* Co3Al4 (I4/mmm, #139): PBEsol+SOC magnetization M 0.33 Bohr magnetons per atom
* SbOBr (P4/nmm, #129), +1.5% biaxial strain in the (001) plane: vdW-DF-cx (remark: doubtful: it relaxed to a cell whose proportions differ from the given one's by over 8%) conduction-band effective mass 0.42 mₑ
* TiTa (Pmmn): PET-OMat-S (machine-learned potential) mean atomic volume 17.8 A^3/atom
* Sc4Sb2PS (P4/mmm, #123): DFT-HSE06 bulk modulus K 85 GPa
* ordered Zr0.75Hf0.25Se0.5Te1.5 (P2/m, #10), +2.4% biaxial strain in the (010) plane, other dimensions held: rev-vdW-DF2 density of states within about 0.4 eV of the Fermi energy 0.292 states/eV per atom, strain energy 6.342 meV atom⁻¹, avg. in-plane stress (+ = tension) 1.355 GPa
* CrTi2NbN4 (R3m, #160): RPA@PBEsol (remark: doubtful: it includes the strain energy of another functional's geometry) E_form -1.24 eV/atom
* MgHF (Pmn21, #31): vdW-DF-C09 mean atomic volume 10.7 A^3/atom
* Ti7W5 (Cmmm, #65), +3% biaxial strain in the (001) plane: DFT-r2SCAN calculated bandgap 0.00 eV
* Ru5NiCu4 (P3m1, #156): DFT-r2SCAN magnetization M 0.25 Bohr magnetons per atom
* Sr2Pd2Al (Fdd2, #43): DFT-r2SCAN unit-cell parameter a 10.42 Å, length of lattice vector b 15.70 Å, c-axis lattice parameter 6.049 Å, calculated density 5.575 g cm⁻³, mean nearest-neighbour distance 2.794 Å, shortest Pd–X distance (X in the first shell) 2.545 Å; vs measured: a = 10.415, b = 15.582, c = 6.044 Å (293 K, diffraction, on the paper's own axes)
* chalcopyrite AgGaS2 (I-42d), +3.6% biaxial strain in the (100) plane, other dimensions held: DFT-HSE06 strong-absorption onset (α = 10 μm⁻¹) 3.329 eV, spectral reflectance at 589 nm 20.48 %, refractive index n (λ = 589 nm) 2.653, k (589 nm) 0.027, refractive index n (λ = 193 nm) 2.505, k (193 nm) 1.369; vs measured: unstrained AgGaS2 (chalcopyrite, I-42d): refractive index 2.4 (mid-infrared)
* TiMnCrO6 (P312, #149), +2.4% shear strain between [0001] and [1-100]: DFT-r2SCAN (remark: not the ground state) magnetization M 0.56 Bohr magnetons per atom
* Ta2S5 (Cmmm, #65): DFT-PBEsol mean atomic volume 23.8 A^3/atom
* ordered SnS1.5Se0.5 (Pm, #6): DFT (LDA) calculated bandgap 0.74 eV
* CaFePdGe2 (I-4m2, #119): PET-OMat-S (machine-learned potential) (remark: not the ground state) G_VRH 41.17 GPa, Young's modulus (Voigt–Reuss–Hill average) 103.1 GPa, second-order elastic constant C11 116.7 GPa, second-order elastic constant C12 23.81 GPa, second-order elastic constant C13 55.10 GPa, second-order elastic constant C33 136.9 GPa
* Sn4SSeTe2 (Cmmm), at 1 GPa: PET-MAD-S 1.6 (machine-learned potential) mean atomic volume 28.9 A^3/atom
* Ir2CoPdSi2 (P3m1, #156): r2SCAN+rVV10 calculated bandgap 0.00 eV
* Ti3Mo4 (I4/mmm, #139): HSEsol calculated bandgap 0.00 eV
* Pt2Si3 (P63/mmc), at 8 GPa: M06-SX calculated bandgap 0.00 eV
* Ta7Mo (C2/m, #12): EAM (force field) mean atomic volume 17.7 A^3/atom
* Sr3LiPd3 (Cmcm, #63), +3.6% shear strain between [010] and [100]: DFT (LDA) density of states within about 0.4 eV of the Fermi energy 0.417 states/eV per atom
* CuFeBr2I2 (P1, #1), -1% biaxial strain in the (010) plane: DFT-HSE06 unit-cell parameter a 6.247 Å, length of lattice vector b 6.366 Å, c-axis lattice parameter 6.880 Å, calculated density 4.056 g cm⁻³, mean nearest-neighbour distance 2.448 Å, shortest Br–X distance (X in the first shell) 2.359 Å
* ordered Mg0.4Cd0.4Zn0.2S (R3m, #160): DFT-r2SCAN E_form -1.07 eV/atom
* NiPt3 (P4/nmm, #129): optPBE-vdW density of states within about 0.2 eV of the Fermi energy 1.614 states/eV per atom, spin polarisation near the Fermi level -10.57 %, largest local magnetic moment (spin contribution) 0.561 μB